Computed values

beta-indium(II) selenide, +1% uniaxial strain along [0001] by GW (G0W0@HSE06) -> calculated E$_g$ 1.64 eV; vs expt.: unstrained InSe (P63/mmc): band gap = 1.27 eV (300 K, optical absorption)